DFT results

ordered AlP0.5Sb0.5 in P3m1, -0.5% axial strain in the [11-20] direction
functional: MS2
computed band gap: 0.83 eV

β-lithium aluminide in Fd-3m
functional: DFT-PBEsol
lowest optical phonon at the zone centre (negative if imaginary): 273.2 cm⁻¹

aluminum oxide in R3m, +0.8% axial strain in the [0001] direction
functional: PBE+D3
remark: doubtful
volume: 9.2 Å³ per atom
experiment: unstrained Al2O3 (R-3c): volume = 8.47 Å³/atom (diffraction)

FeCoNi in Imm2, (001) plane strained biaxially by +1%
functional: MACE-MPA-0 (machine-learned potential)
energy relative to the unstrained cell: 2.236 meV/atom
mean in-plane stress, positive in tension: 3.127 GPa